First-principles data

According to r2SCAN meta-GGA, C3 Mo2 Ti2 [R3̄m] has a net magnetization of 0.00 μB/atom.
At the r2SCAN+rVV10 level, B4 Mg1 [Pnma] shows a formation energy from the elements of -0.17 eV per atom. Experimentally, B4 Mg1 (Pnma) has a formation enthalpy of -73.67 kJ/mol, or -0.1527 eV/atom (calorimetry).
According to r2SCAN, against HSE06's band edges, interstitial Se in Y2MoO6 [C2/c] has a defect donor level below the conduction band edge of 1.36 eV, an acceptor ionisation energy (E_A − E_V) of 2.33 eV and an energy separation between the deepest defect level and the nearest band edge of 1.65 eV.
According to r2SCAN meta-GGA, the (101̄0) N1 Ti1 Zr2 surface [P6₃/mmc] has a workfunction of 3.86 eV.
According to band alignment in G0W0 (on r2SCAN's bands), the (001) surface of beta-Sr2SiO4 [P21/c] (remark: about 1.3 eV more on a face of like energy) has a G0W0 ionization potential of 6.19 eV and an EA (G0W0, most stable surface) of -1.40 eV.
According to HSE06+D3, Al1 In11 S36 Y12 [Pm] has a net magnetization of 0.00 μB/atom.
According to r2SCAN meta-GGA, the (100) pyrite-type ZnSe₂ surface has an ionization potential of 5.18 eV.
At the r2SCAN meta-GGA level, the (102) Al1 Ir1 Sc1 surface [Pnma] shows a surface energy γ of 1.76 J m⁻².
At the r2SCAN+rVV10 level, L12 MnNi₃ [Pm3̄m] shows a formation energy from the elements of -0.20 eV per atom.
At the r2SCANh level, Mn5 O8 [C2/m] shows a net magnetization of 0.00 μB/atom.
According to HSE06 hybrid DFT, Na1 Sb1 Sn1 Te3 [Imm2] has a theoretical E_g of 0.00 eV.
At the r2SCAN meta-GGA level, YBCO-124 (Ba2YCu4O8) shows a maximum local magnetic moment of 0.47 Bohr magnetons, a saturation magnetization of 0.00 T and an abs(P(E_F)) of 0.00 %.
According to r2SCAN meta-GGA, B2 Fe5 Y1 [P4/mmm] has an average volume per atom of 12.6 Å^3/atom.
According to r2SCAN+U, huntite-type PrFe₃(BO₃)₄ has a bulk modulus of 177 GPa.
At the r2SCAN+rVV10 level, Alᵢ in Bi1 In2 Te3 [Immm] (remark: sensitive to the k-mesh) shows a binding energy (BE) of one additional Al atom of -1.01 eV and an intercalation voltage for one added Al atom of -0.34 V.
At the r2SCAN meta-GGA level, the (101̄0) 2H-BaMnO₃ surface [P6₃/mmc] shows an ionization potential of 4.22 eV.